monoclinic VHfTe4 (space group P2/m) by vdW-DF-cx (remark: doubtful: it includes the strain energy of another functional's geometry) => E_f -0.5 eV atom⁻¹
orthorhombic VOClBr (space group Imm2), two-dimensional crystal, 3 layers by PBE+D3(BJ) => cleavage energy 0.3 J m-2
SnSi5C6 (space group Cm), B substituting for Si (site 3 of 5), 1 in 10 by revTPSS => calculated widest band gap in the vicinity of the Fermi level 1.459 eV, calculated HOMO-LUMO energy gap ΔE_HL 0.000 eV
trigonal ordered MoSe1.5Te0.5 (space group P3m1), F_i^× defect, 24-atom cell by PBE+D2 (remark: doubtful: the moment doesn't fit the electron count, so bands are partly filled on this k-mesh) => net spin magnetisation per cell 0.875 μB, largest on-site spin moment 0.173 μB
orthorhombic GeSi2 (space group Imm2), V_Ge^× defect, 30-atom cell, Si-rich by r2SCAN meta-GGA => E_f 4.1 eV
GeS2, Ga_Ge defect in a sheet, 12.5% Ga by DFT (PBEsol) => separation of the outermost nuclei along the surface normal 2.962 Å, ⟨d⟩ from the doped site to its 4 NNs 2.304 Å, per-atom area change ΔA/A_0 -0.683 %
AgSc, (110)-oriented slab, about 10 Å thick, with Li for the outermost Sc by rev-vdW-DF2 => density of electronic states g(E) within roughly 0.2 eV on either side of the Fermi level 0.593 states/eV per atom
trigonal AlGa2In3N6 (space group P3m1), V_In^× defect (site 1 of 3), 36-atom cell, from the pure elements by DFT (PBEsol) (remark: doubtful: it includes the strain energy of another functional's geometry) => E_f 6.1 eV
gamma-CuTi (space group P4/nmm) by DFT (PBE) => E_f -0.1 eV atom⁻¹ [lab value: formation enthalpy = -22.25 kJ/mol (calorimetry)]
cristobalite SiO2 (space group P41212) by DFT-LDA => volume 14 Å^3/atom [lab value: volume = 14.35 Å³/atom (diffraction)]
monoclinic ordered BiBr0.5I2.5 (space group Cm), two-dimensional crystal, 4 layers by HSE06 hybrid DFT (remark: doubtful) => EA 4.3 eV
Sb4Se3Te3 (space group C2/m), Cl substituting for Se (6-fold site), 16.7% Cl by r2SCAN meta-GGA => calculated HOMO-LUMO energy gap ΔE_HL 0.000 eV